First-principles data

scheelite-type NaO4I by optB88-vdW (remark: doubtful) => hole effective mass m_h* harmonically averaged over directions 4.676 m₀
Ge11 Pb5 in No. 156 by DFT-LDA => ΔE_f 0.20 eV per atom
Ga1 In1 N6 Sc4 in No. 6 by MACE-MPA-0 (machine-learned potential) => lowest zone-centre optic mode frequency (negative when imaginary) 93.39 cm-1
Mg1 S4 Zn3 in No. 25, (001) plane strained biaxially by +2% by DFT-LDA => theoretical E_g (direct) 2.330 eV; vs observed: Zn0.75Mg0.25S (alloy, P63mc): band gap = 3.95 eV (film, 300 K, optical transmission)
S9 Se1 Sn5, 2D sheet, under an in-plane biaxial strain of +1% by HSE06@PBE (remark: doubtful) => ionization energy 6.98 eV
NaO in Immm, -3.6% biaxial strain in the (010) plane by PET-MAD-S 1.6+D3(BJ) (machine-learned potential) => cell volume per atom 11.9 Å³/atom; vs observed: unstrained NaO (P-62m): volume = 12.40 Å³/atom (diffraction)
RbCu4S3 in P4/mmm by GGA-PBEsol => ΔE_f -0.45 eV per atom
Ag2 Cl6 Li1 in No. 150 by GGA-PBE => average DOS within approximately ±0.2 eV of the Fermi level 0.560 states/eV per atom